β-Si₃N₄, at 7.5 GPa by HSE06@PBE => computed minimum direct band gap 6.141 eV; vs experiment: Si3N4 (cubic spinel, Fd-3m) at ambient pressure: band gap 4.8 eV (powder, soft X-ray absorption and emission spectroscopy)
HgZnPI [Pmm2], +2% biaxial strain in the (001) plane by mBJ => computed minimum direct band gap 2.037 eV
Sr₃Ti₂ZrO₉ [P4/mmm], at 2 GPa by revPBE+U => computed minimum direct band gap 2.466 eV
B₃N₂P [Imm2], +1.6% uniaxial strain along [100], other dimensions held by DFT (LDA) => computed minimum direct band gap 0.700 eV
WMoS₄, two-dimensional structure, +2% biaxial strain in its plane by DFT-PBEsol => computed minimum direct band gap 1.616 eV
t-LaNbO₄ by HSE06@PBE => computed minimum direct band gap 6.242 eV; vs experiment: LaNbO4 (monoclinic fergusonite, C2/c): band gap 4.35 eV (powder, UV-vis diffuse reflectance)
TiSiO₄ [F222] by DFT-r2SCAN => computed minimum direct band gap 4.117 eV
h-BN by B3LYP => computed minimum direct band gap 5.224 eV; vs experiment: BN (hexagonal layered, P63/mmc): smallest direct gap 6.36 eV (film, 300 K, photocurrent excitation spectroscopy)
Sn₂GeSiO₈ [R3m] by DFT-PBEsol => computed minimum direct band gap 2.177 eV
PbO [Pmn2₁], +0.75% biaxial strain in the (010) plane by HSE06@PBE => computed minimum direct band gap 2.708 eV; vs experiment: unstrained PbO (P4/nmm): smallest direct gap 2.84 eV (300 K, optical absorption)
GeWO₅ [Pm], on the lattice of SnWO5 by DFT-r2SCAN => computed minimum direct band gap 0.868 eV
VReS₄, two-dimensional structure, +2% biaxial strain in its plane by DFT-HSE06 => computed minimum direct band gap 1.692 eV
LaY₂ScO₆ [R3] by DFT-PBE => computed minimum direct band gap 4.482 eV
InGa3SeS3 [P3m1] by r²SCAN+D3(BJ) => computed minimum direct band gap 1.563 eV
PbSiCl₆ [P312], +2.25% shear strain between [11-20] and [0001] by PBEsol+D3 => computed minimum direct band gap 3.443 eV
LiCs₃BrICl₂ [P4/mmm] by DFT-r2SCAN => computed minimum direct band gap 4.113 eV